Simulation summary

crystal  space group  system  method  remark  result  observed
Al2NP  Pmc21  -  r2SCAN  -  G_VRH 74.01 GPa; Young's modulus (Voigt–Reuss–Hill average) 187.4 GPa; ν_H 0.266; Vickers hardness predicted by an empirical model 11.18 GPa; longitudinal wave velocity of the polycrystalline aggregate 9.121 km/s  -
Pb2BiTaO6  P4/mmm  -  PBEsol  -  cell volume per atom 15.0 Å3/atom  -
In6WO12  R-3  uniaxial strain ε = -0.5% along [1-100]  r2SCAN  -  cell volume per atom 12.4 Å3/atom  unstrained In6WO12 (R-3): volume 12.19 Å³/atom (diffraction)
SnSi2O6  C222  uniaxial strain ε = +3% along [010]  PBEsol  -  strain energy 2.199 meV atom⁻¹; σ (uniaxial, tension positive) 1.571 GPa  -
rock salt CaSe  Fm-3m  -  HSE06@PBE  -  theoretical smallest direct gap 4.126 eV  smallest direct gap 4.9 eV
TiNbSiGe  Pmmm  -  PBE  -  cell volume per atom 16.1 Å3/atom  -
fluorite-type CoSi2  Fm-3m  -  r2SCAN  doubtful: it includes the strain energy of another functional's geometry  ΔH_f -0.39 eV/atom  formation enthalpy -102.9 kJ/mol
CdPSe3  -  free-standing 2D crystal, biaxially strained in plane by +1%  r2SCAN  doubtful  electron affinity (EA) 4.25 eV  -